First-principles data

The (0001) surface of Ti (P6/mmm) (7.5 Å film) was studied in MEAM (force field), where its E_surf equals 2.18 J/m². In experiments on Ti (P63/mmc), the mean surface energy is 1.7 J/m². Within DFT (r2SCAN), Al₄P₃Sb(112̄0) surface (R3m) (4.0 Å thick) (remark: doubtful: it includes the strain energy of another functional's geometry) is found to have an E_surf of 0.65 J/m². A neutral Ga vacancy (V_Ga) (site 2 of 5) in Ga₅AlN₆ (Cm) (36-atom supercell) was studied in DFT (PBEsol), where its maximum local spin moment equals 0.443 Bohr magnetons. Mg₄TeSe₃(112̄0) surface (R3m) (10.8 Å thick) was studied in DFT (PBEsol), where its ionization potential equals 5.70 eV. Te₂GeO₆(010) surface (P2₁/c) (6.9 Å thick) was studied in DFT (PBEsol), where its E_surf equals 0.50 J/m². The (100) surface of PdSe2 (Pa-3) (6.2 Å film) was studied in DFT (PBE) (remark: doubtful: it includes the strain energy of another functional's geometry), where its E_surf equals 0.11 J/m². Within DFT (r2SCAN), a two-dimensional (2D) nanosheet of HfTiS₄ (P2/m) (1-layer slab) (remark: doubtful) is found to have a CBM effective mass of 0.45 m0. Within DFT (PBEsol), In₂Ga₃PAs₄(100) surface (I4̄m2) (4.1 Å thick) is found to have an ionization potential of 5.09 eV. WZ InAs was studied in HSEsol, where its calculated bandgap equals 0.34 eV. Experimentally, InAs (wurtzite, P63mc) has a band gap of 0.44 eV (nanostructure, 300 K, polarized photocurrent spectroscopy). Within DFT (LDA), Zr₃TiN₂(010) surface (Amm2) (3.8 Å thick) is found to have a workfunction of 3.82 eV. Within PBE+D3(BJ), a neutral O vacancy (V_O) (next to 6 Sr) in Sr₂CaO₃ (P3̄m1) (biaxially strained by -2.4% in the (0001) plane ({111} in cubic notation), cell of 24 atoms, elemental reference states) (remark: doubtful: it includes the strain energy of another functional's geometry) is found to have a ΔE_f of 6.76 eV. Within DFT (PBEsol), Cs₃K₃ZnSe₄ (P6₃mc) is found to have a CBM effective mass of 0.26 m0. Zn₃S₂Se(112̄0) surface (P3m1) (5.8 Å thick) was studied in DFT (PBEsol), where its E_surf equals 0.50 J/m². LiGaS₂ (R3m) was studied in PBE+D3(BJ), where its bulk modulus B equals 48 GPa. PdAg₃(100) surface (I4/mmm) (10.3 Å thick) was studied in DFT (PBEsol), where its near-Fermi-level density of states (DOS, window half-width ≈ 0.2 eV) equals 0.293 states/eV per atom. A two-dimensional (2D) nanosheet of vulcanite (CuTe) (Pmmn) (3L) was studied in PBE+D3(BJ), where its near-Fermi-level density of states (DOS, window half-width ≈ 0.2 eV) equals 0.351 states/eV per atom. Within DFT (r2SCAN), Bi at the Ge position (Bi_Ge) in Pd₂SiGe (Pmc2₁) (12.5% Bi substitution) is found to have a lattice parameter a of 3.530 Å, a lattice parameter b of 6.279 Å, a c lattice constant of 5.741 Å, a mean distance between the dopant and its 8 nearest neighbours of 2.796 Å and a relative change in mean atomic volume of 2.783 %. Ga₃PAs₂(100) surface (Imm2) (5.9 Å thick) was studied in DFT (PBE), where its calculated bandgap equals 0.28 eV. 3R-WS2 (R3m) was studied in DFT (PBEsol), where its calculated bandgap equals 0.85 eV. As measured, WS2 (R3m) has an optical gap of 2.07 eV (3R). Within DFT (LDA), orthorhombic NiGe(100) surface (Pnma) (10.7 Å thick) is found to have a near-Fermi-level density of states (DOS, window half-width ≈ 0.2 eV) of 0.443 states/eV per atom. Si₂CGe (Pmn2₁) was studied in PW91, where its near-Fermi-level density of states (DOS, window half-width ≈ 0.2 eV) equals 0.126 states/eV per atom. Within DFT (PBEsol), Si at the P position (Si_P) in Al₃NPAs (P3m1) (1 in every 4 substituted) is found to have a calculated energy separation between the highest filled and lowest empty states of 0.000 eV. Within PW91, the (100) surface of AgInS2 (Pna21) (10.5 Å film) is found to have a CBM depth below vacuum of 4.83 eV. Within DFT (LDA), Sc₆InSnC₂ (Fm3̄m) (remark: doubtful) is found to have a near-Fermi-level density of states (DOS, window half-width ≈ 0.4 eV) of 0.336 states/eV per atom.